First-principles data

MS2 predicts that tetragonal CsPb2Br5 (I4/mcm) has an isotropic shear modulus of 8.69 GPa, an isotropic Young's modulus of 21.8 GPa, an isotropic Poisson's ratio of 0.251, an elastic constant C11 of 32.8 GPa, an elastic constant C12 of 19.1 GPa and an elastic constant C13 of 7.8 GPa.

r2SCAN0 gives monoclinic arsenic telluride an isotropic shear modulus of 12.4 GPa, an isotropic Young's modulus of 29.9 GPa, an isotropic Poisson's ratio of 0.200, an elastic constant C11 of 19.2 GPa, an elastic constant C12 of 4.9 GPa and an elastic constant C13 of 4.1 GPa.

vdW-DF-cx gives scheelite zirconium germanate an isotropic shear modulus of 92.6 GPa, an isotropic Young's modulus of 244 GPa, an isotropic Poisson's ratio of 0.317, an elastic constant C11 of 404 GPa, an elastic constant C12 of 173 GPa and an elastic constant C13 of 136 GPa.

When Ti3GeC2 (P63/mmc) is measured, the shear modulus is 141 GPa (speed of sound), the Young's modulus is 343 GPa (312 MAX phase) and the Poisson's ratio is 0.19. BLYP predicts that Ti3GeC2 (P63/mmc) has an isotropic shear modulus of 112 GPa, an isotropic Young's modulus of 271 GPa, an isotropic Poisson's ratio of 0.213, an elastic constant C11 of 321 GPa, an elastic constant C12 of 86.3 GPa and an elastic constant C13 of 77.9 GPa.